First-principles data

r2SCAN run on CaRhSi₂ (Cmcm, No. 63) finished: volume = 18.1 Å³/atom
r2SCAN+U run on Na2LiPuCl6 (R3) finished: volume = 25.4 Å³/atom
r2SCAN run on Mg₃Zn₆Ga₅ (Pmmn, No. 59) finished: volume = 16.9 Å³/atom
r2SCAN+U run on In₂VO₅ (Cmcm, No. 63) finished: volume = 13.2 Å³/atom; vs experiment: In2VO5 (Pnma): volume = 11.62 Å³/atom (diffraction)
r2SCAN run on Ti₆Fe₅Ga (Immm, No. 71) finished: volume = 13.9 Å³/atom
r2SCAN run on Cu₁₀Mn₂Fe₃Sn₅S₂₀ (I222, No. 23) finished: volume = 19.9 Å³/atom
r2SCAN run on Ag6InGa12 (R-3m) finished: volume = 18.8 Å³/atom
r2SCAN run on SrPt₂Cu₃ (P6/mmm, No. 191) finished: volume = 16.9 Å³/atom
r2SCAN run on LaCo₂BC (Cmcm, No. 63) finished: volume = 12.8 Å³/atom
r2SCAN run on Y2HfAl9 (P4/mmm) finished: volume = 18.3 Å³/atom
r2SCAN+U run on Pb₂CoPuO₆ (C2/m, No. 12) finished: volume = 14.0 Å³/atom
r2SCAN+rVV10 run on Ba₂AuAt (R-3m, No. 166) finished: volume = 42.0 Å³/atom